DFT results

Formula; Space group; Functional; Remark; Volume [Å³ per atom]; observed
RhCo4Al5; P4/mmm; PET-OMat-S (machine-learned potential); -; 12.0; -
Ru3Ir8; C2/m; GGA-PBEsol; -; 13.8; -
Fe2CoSn3; Cmmm; GGA-PBEsol; -; 16.8; -
SrAuBi; P63mc; GGA-PBEsol; -; 28.4; SrAuBi (P63/mmc): volume 28.80 Å³/atom (diffraction)
Ru2CoAl3; P4/nmm; SevenNet-0 (machine-learned potential); -; 13.0; -
Ag3Cu7; P4/mmm; EAM (force field); doubtful: it relaxed to a cell whose proportions differ from the given one's by over 8%; 13.4; -
NiBi2O6; P42/mnm; r²SCAN; doubtful; 12.5; -
Fe5Ag2Pt2Ni; Pmm2; EAM (force field); -; 13.2; -
Ta2AlC MAX phase; P63/mmc; r²SCAN; -; 14.3; -
Mg2SbAs3; Cmc21; GGA-PBEsol; -; 27.4; -
SrCaGeS4; Fdd2; GGA-PBEsol; -; 25.7; -
CaTaNi6; P4/mmm; MACE-MPA-0 (machine-learned potential); -; 13.3; -